Simulation summary

Compound & Space group & Case & Method & Remark & Highest Γ-point phonon frequency [cm^-1] & expt. \\
\hline
In7As6Sb & R3m & - & DFT (PBEsol) & without LO-TO splitting & 220 & - \\
MgSnO3 & Pnma & - & rigid-ion Morse (force field) & without LO-TO splitting & 793 & - \\
Cs2SnClBr5 & I4mm & constrained to the Cs2GeClBr5 lattice & DFT (PBEsol) & without LO-TO splitting & 270 & - \\
Zn2Ga3ScO8 & R-3m & - & DFT (r2SCAN) & without LO-TO splitting & 688 & - \\
Zn2TiGeO6 & R3 & - & hybrid DFT (HSE06) & without LO-TO splitting & 787 & - \\
CaPdNiP2 & I-4m2 & +2.4% strain applied along the [001] axis & DFT (r2SCAN) & without LO-TO splitting & 371 & - \\
Lu10CuAu & I4/mmm & uniaxial strain ∥ [001]: +2.4%, transverse dimensions constant & DFT (r2SCAN) & without LO-TO splitting & 116 & - \\
Ag8Al & I4/mmm & +3% biaxial strain in the (110) plane & SevenNet-l3i5 (machine-learned potential) & without LO-TO splitting & 176 & - \\
AgCuF6 & R-3 & biaxially strained by +2.4% in the (11-20) plane & SevenNet-0 (machine-learned potential) & without LO-TO splitting & 412 & - \\
NiCu2Pt & P4/mmm & - & PET-OMat-S (machine-learned potential) & without LO-TO splitting & 237 & - \\
Rb4Li2BiSb & Amm2 & -3% strain applied along the [001] axis & hybrid DFT (HSE06) & without LO-TO splitting & 438 & - \\
CdSiN2 & I-42d & - & DFT (PBEsol) & without LO-TO splitting & 896 & - \\
K3RbBeSb2 & R3m & - & SevenNet-l3i5+D3(BJ) (machine-learned potential) & without LO-TO splitting & 668 & - \\
AgCuTl2S4 & I-4 & - & DFT (PBEsol) & without LO-TO splitting & 286 & - \\
Ga3P2Sb & P3m1 & - & DFT (r2SCAN) & without LO-TO splitting & 366 & Ga3P2Sb (alloy, F-43m): highest zone-centre phonon 335 cm⁻¹ (film, Raman scattering) \\
Cu2GeCl6 & R-3 & - & rVV10 & without LO-TO splitting & 276 & - \\
YLu2F3Br6 & C2/m & -0.5% strain applied along the [001] axis & rVV10 & without LO-TO splitting & 509 & - \\
RbBeP & P-6m2 & - & DFT (PBEsol) & without LO-TO splitting & 596 & - \\
Ti5Co & P4/mmm & - & EAM (force field) & without LO-TO splitting & 290 & - \\
LaCu2Zn3 & P6/mmm & - & DFT (PBEsol) & without LO-TO splitting & 234 & - \\
RuPb2 & I4/mcm & at 6 GPa & DFT (PBEsol) & without LO-TO splitting & 207 & - \\
TiTa2Cr & P4/mmm & - & DFT (r2SCAN) & without LO-TO splitting & 246 & - \\
WNbCSn & P-6m2 & - & DFT (PBEsol) & without LO-TO splitting & 662 & - \\
Ag2HgCl2Br2 & C2 & - & DFT (PBEsol) & without LO-TO splitting & 222 & - \\